* Ag2Cu (P3m1), Pt substituting for Ag (site 6 of 6), 1 in 24: r²SCAN a-axis lattice constant 2.825 angstrom, cell length c 20.08 angstrom, average distance from the impurity site to the 12 nearest atoms 2.787 angstrom, ΔV_atom/V_atom -0.402 %
* hexagonal ZrO (P-62m), Mg substituting for Zr (6-fold site), 1 in 18: r²SCAN a-axis lattice constant 5.300 angstrom, cell length c 3.150 angstrom, average distance from the impurity site to the 6 nearest atoms 2.210 angstrom, ΔV_atom/V_atom -0.745 %
* Cd₂Zn₂S₃Se (No. 42), arsenic-on-sulfur substitution (As(S)) (site 2 of 2), 1/12 substitution: r²SCAN a-axis lattice constant 7.878 angstrom, unit-cell edge length b 8.101 angstrom, cell length c 11.67 angstrom, average distance from the impurity site to the 4 nearest atoms 2.521 angstrom, ΔV_atom/V_atom 0.707 %
* Sb2Te3 (Fdd2), Cd substituting for Sb, 1 in 12: r²SCAN (remark: doubtful: the cells may differ in a second way, such as a distortion that only some of them made, so their differences needn't come from the stated change) a-axis lattice constant 13.59 angstrom, unit-cell edge length b 13.94 angstrom, cell length c 7.522 angstrom, average distance from the impurity site to the 6 nearest atoms 3.143 angstrom, ΔV_atom/V_atom -0.438 %
* Pb₆S₅Te (No. 10), selenium-on-tellurium substitution (Se(Te)), 1/4 substitution: r²SCAN a-axis lattice constant 7.418 angstrom, unit-cell edge length b 4.283 angstrom, cell length c 10.49 angstrom, average distance from the impurity site to the 6 nearest atoms 3.065 angstrom, ΔV_atom/V_atom -0.725 %
* Mg₂FeTaO₆ (No. 146), chlorine-on-oxygen substitution (Cl(O)) (site 1 of 2), doped with 16.7% chlorine: r²SCAN (remark: not the ground state) a-axis lattice constant 5.406 angstrom, cell length c 15.28 angstrom, average distance from the impurity site to the 4 nearest atoms 2.630 angstrom, ΔV_atom/V_atom 19.08 %
* Y2PdGa7 (P-4m2): r²SCAN a-axis lattice constant 4.175 angstrom, cell length c 10.66 angstrom
* elpasolite cesium sodium bismuth chloride: HSE06 a-axis lattice constant 10.97 angstrom [experiment: a = 10.839 Å (cubic double perovskite, single crystal, 300 K, X-ray diffraction)]
* Ru2RhNi2Al5 (P4mm): r²SCAN a-axis lattice constant 2.971 angstrom, cell length c 14.37 angstrom, D_calc 7.293 g/cc, average nearest-neighbour interatomic distance 2.521 angstrom, separation of the closest pair of atoms 2.481 angstrom
* Nb₃S₄ (No. 176), titanium-on-niobium substitution (Ti(Nb)), 1/12 substitution: r²SCAN a-axis lattice constant 9.668 angstrom, cell length c 3.381 angstrom, average distance from the impurity site to the 8 nearest atoms 2.648 angstrom, ΔV_atom/V_atom 0.334 %
* LaZrN₂ (No. 166), molybdenum-on-zirconium substitution (Mo(Zr)), 1/7 substitution: r²SCAN a-axis lattice constant 3.376 angstrom, cell length c 17.52 angstrom, average distance from the impurity site to the 6 nearest atoms 2.304 angstrom, ΔV_atom/V_atom -1.453 %
* RuSn₂ (No. 140), platinum-on-ruthenium substitution (Pt(Ru)), 1/8 substitution: r²SCAN a-axis lattice constant 6.416 angstrom, cell length c 5.759 angstrom, average distance from the impurity site to the 10 nearest atoms 2.851 angstrom, ΔV_atom/V_atom 0.626 %
* Ga₃AlN₃P (No. 6), zinc-on-gallium substitution (Zn(Ga)) (site 1 of 3), 1/12 substitution: r²SCAN a-axis lattice constant 5.461 angstrom, unit-cell edge length b 3.255 angstrom, cell length c 5.852 angstrom, average distance from the impurity site to the 4 nearest atoms 2.104 angstrom, ΔV_atom/V_atom -0.507 %
* Ba2Au2Al6Si3 (I4mm): r²SCAN a-axis lattice constant 4.415 angstrom, cell length c 27.70 angstrom
* Sc₃CoAu₂ (No. 123), zirconium-on-scandium substitution (Zr(Sc)) (13-fold site), 1/12 substitution: r²SCAN a-axis lattice constant 3.275 angstrom, cell length c 10.19 angstrom, average distance from the impurity site to the 13 nearest atoms 2.986 angstrom, ΔV_atom/V_atom 0.467 %
* Hf₂Pt₃Pd₃ (No. 194): r²SCAN a-axis lattice constant 5.637 angstrom, cell length c 9.238 angstrom
* CdHgZnTe3 (P3m1): r²SCAN a-axis lattice constant 4.533 angstrom, cell length c 22.27 angstrom
* TiMnRuSn (No. 216): PBEsol a-axis lattice constant 6.146 angstrom, D_calc 9.228 g/cc, average nearest-neighbour interatomic distance 2.661 angstrom, separation of the closest pair of atoms 2.661 angstrom
* Ba₂P₇I (No. 11): HSE06 a-axis lattice constant 6.415 angstrom, unit-cell edge length b 7.001 angstrom, cell length c 12.15 angstrom
* TaNbCN (P3m1): r²SCAN a-axis lattice constant 3.026 angstrom, cell length c 16.46 angstrom
* Rb₃NiF₇ (No. 127), sulfur-on-fluorine substitution (S(F)) (6-fold site), 1/28 substitution: r²SCAN a-axis lattice constant 8.011 angstrom, cell length c 5.891 angstrom, average distance from the impurity site to the 6 nearest atoms 3.215 angstrom, ΔV_atom/V_atom 3.034 %
* In₂SbBi (No. 115): r²SCAN a-axis lattice constant 4.701 angstrom, cell length c 6.670 angstrom
* RuRh₂Pd (No. 123): r²SCAN a-axis lattice constant 2.696 angstrom, cell length c 7.679 angstrom, D_calc 12.29 g/cc, average nearest-neighbour interatomic distance 2.654 angstrom, separation of the closest pair of atoms 2.640 angstrom
* CuInGa₄Se₈ (No. 111): r²SCAN a-axis lattice constant 5.490 angstrom, cell length c 11.46 angstrom